[HSE06@PBE] AgBrCl3Li3 (I4mm, #107), -2% uniaxial deformation along [110]: theoretical minimum direct band gap = 4.794 eV
[GFN1-xTB (tight binding)] ordered WS1.5Se0.5 (P21/m, #11) (remark: doubtful: it relaxed to a cell whose proportions differ from the given one's by over 8%): theoretical minimum direct band gap = 1.885 eV
[HSE06@PBE] I2Li4Se2Sr (P4/mmm, #123): theoretical minimum direct band gap = 3.093 eV
[HSE06@PBE] ordered InSe0.5S0.5 (P63mc, #186): theoretical minimum direct band gap = 1.219 eV
[HSE06@PBE] ordered In0.5Al0.5BN2 (P3m1, #156): theoretical minimum direct band gap = 1.670 eV
[HSE06@PBE] quartz (O2Si) (P3221, #154), +2.4% (10-10) biaxial strain, out-of-plane dimension fixed: theoretical minimum direct band gap = 7.592 eV; vs experiment: unstrained O2Si (P42/mnm): optical gap = 8.75 eV (single crystal, 290 K, optical absorption threshold)
[GGA-PBE] AlN (Fm-3m): theoretical minimum direct band gap = 5.404 eV; vs experiment: AlN (F-43m): smallest direct gap = 5.93 eV (film, spectroscopic ellipsometry)
[GGA-PBEsol] ordered Sc0.75In0.125Al0.125N (P-42m, #111): theoretical minimum direct band gap = 2.156 eV
[PBE0@PBE] BiK2O6Sb (R3, #146): theoretical minimum direct band gap = 3.652 eV
[mBJ] InSe (Pnnm), on the lattice of InS: theoretical minimum direct band gap = 1.717 eV; vs experiment: unstrained InSe (hexagonal layered): smallest direct gap = 1.4 eV
[HSE06@PBE] NaCdHBr2 (Pmmm), at 5 GPa: theoretical minimum direct band gap = 3.535 eV
[LDA] ordered Sr0.5Ba0.5HfO3 (Fm-3m, #225): theoretical minimum direct band gap = 3.489 eV
[PBE+D3(BJ)] 3R-S2W (R3m, #160), [0001] axis strained by +2%, remaining dimensions unchanged: theoretical minimum direct band gap = 1.938 eV; vs experiment: unstrained S2W (3R, R3m): smallest direct gap = 2.06 eV (77 K, A exciton transition energy, exciton binding not added)
[PBE0@PBE] ordered CdSe0.25Te0.75 (P3m1, #156), under biaxial strain of +1% in the (0001) plane: theoretical minimum direct band gap = 1.682 eV
[GGA-PBEsol] TeZn, +3% (001) biaxial strain, out-of-plane dimension fixed: theoretical minimum direct band gap = 0.920 eV; vs experiment: unstrained TeZn (F-43m): band gap = 2.2 eV (approximate)
[PBE0@PBE] Hf3N2O3 (Cmcm, #63): theoretical minimum direct band gap = 5.544 eV